First-principles data

Formula; Symmetry; Case; Theory; Remark; Result; experiment
spinel Ga2ZnO4; -; -; BEEF-vdW; -; average volume per atom 10.9 Å^3/atom; -
Be4B; P4/nmm; -; vdW-DF-cx; -; "a 3.358 Å; cell parameter along the c axis 7.035 Å"; a = 3.369, c = 7.05 Å (diffraction)
RbOs2O6; Fd-3m; -; HSEsol; -; μ_spin(Os) 1.15 μ_B; -
SrN2O6; Pa-3, no. 205; -; revTPSS; -; formation enthalpy -1.06 eV per atom; formation enthalpy = -975.9 kJ/mol, or -1.124 eV/atom (298 K)
1T-SnSe2; P-3m1; -; LAK; -; average volume per atom 28.4 Å^3/atom; volume = 25.73 Å³/atom (diffraction)
hcp Gd; P63/mmc, no. 194; -; AM05; -; μ_spin(Gd) 7.18 μ_B; ordered moment = 6.44 μB (single crystal, for Gd, local 4f moment by spin density integration, below saturation at unstated measurement temperature, excludes conduction electron polarization, polarized neutron diffraction)
tetragonal gamma-AlLiO2; -; -; RPBE; -; "longitudinal wave velocity vl 7.98 km s⁻¹; transverse sound velocity 4.61 km s⁻¹; θD 681 K"; AlLiO2 (phase not stated): Debye temperature = 676 K (calorimetric, low-temperature heat capacity)
cesium gadolinium cadmium selenide CsGdCdSe3; Cmcm, no. 63; -; HSE06+D3; in its own antiferromagnetic order; magnetic moment per atom 0.00 μB/atom; -
NbS2Cl2; C2/m, no. 12; on the r2SCAN+rVV10 structure; r2SCAN+DMFT at 600 K, paramagnetic; -; theoretical E_gap 1.90 eV; band gap = 1.89 eV (single crystal, 298 K, indirect, optical absorption)
SmAlO3; Pnma; -; HSE; 4f levels left out; theoretical Eg^dir 6.37 eV; -
akermanite MgCa2Si2O7; -; -; rev-vdW-DF2; -; "G_iso 38.5 GPa; polycrystalline Young's modulus E 101 GPa; Poisson's ratio (polycrystalline average) 0.316; second-order elastic constant C11 150 GPa; second-order elastic constant C12 84.2 GPa; second-order elastic constant C13 51.2 GPa"; C11 = 175 GPa (295 K, piezoelectric resonance), C13 = 66 GPa (295 K, piezoelectric resonance)
ScF3; Pm-3m; -; vdW-DF-cx; -; "second-order elastic constant C33 244 GPa; second-order elastic constant C44 18.7 GPa; second-order elastic constant C66 18.7 GPa"; -